Computed values

Crystal, Space group, Case, Functional, Result, lab value
ordered AlIn0.5Ga0.5O3, "R3, #146", -, PBE, calculated E_gap 3.21 eV, -
Mo3S8V, "Imm2, #44", applied [100]–[001] shear of +1.5%, vdW-DF, electronic DOS in a window of about ±0.4 eV centered on the Fermi energy 0.243 states/eV per atom, -
CrW2CN2, Amm2, +0.5% uniaxial strain along [100], PBE, mean atomic volume 9.7 Å³/atom, -
ordered Ta0.5Nb0.5C, "Cm, #8", -, PBE, mass density 10.99 g/cm3; average nearest-neighbor distance ⟨d_NN⟩ 2.225 Å; cell parameter a 13.82 Å; b lattice parameter 3.168 Å; length of lattice vector c 6.337 Å; interaxial angle β in the conventional cell 103.3 deg, -
B6PtRh5, "R32, #155", under biaxial strain of +0.5% in the (0001) plane, r2SCAN, electronic DOS in a window of about ±0.4 eV centered on the Fermi energy 0.221 states/eV per atom, -
GeO8Si2Ti, "P3m1, #156", -, r2SCAN, mass density 2.161 g/cm3; average nearest-neighbor distance ⟨d_NN⟩ 1.661 Å; cell parameter a 5.418 Å; length of lattice vector c 9.208 Å; average Ti-site bond length (4 nearest neighbors) 1.775 Å, -
SSeW, "P-6m2, #187", P = 4.5 GPa, GFN1-xTB (tight binding), calculated smallest valence-to-conduction band gap at the same k-point 2.031 eV, "SSeW (alloy, P63/mmc): optical gap = 1.77 eV (1 layer, micro-photoluminescence peak)"
BiS4Ta, "P-6m2, #187", -, PBE+D3(BJ), formation energy -0.47 eV/atom, -
ordered In0.5Ga0.5S, "P-6m2, #187", -, LDA+SOC, hole effective mass (harmonic mean over directions) 0.279 m_0, -
Cu5Mg2, "I4/mmm, #139", under biaxial strain of +1.5% in the (001) plane, PBE, out-of-plane strain ε_⊥ for the (001) orientation -2.098 %, -
Al4PNS3, P-6m2, -, PBEsol, mean atomic volume 16.7 Å³/atom, -
Ca2NbO6Sn, "P4/mmm, #123", constrained to the Sr2NbSnO6 lattice, PBEsol, electronic DOS in a window of about ±0.2 eV centered on the Fermi energy 0.323 states/eV per atom, -